BaGaF5 (P212121): calculated and measured properties

Volume
- calculated, DFT (r2SCAN): 13.93 Å³/atom
- calculated, r²SCAN+rVV10: 13.55 Å³/atom
- experiment: 14.02 Å³/atom (diffraction)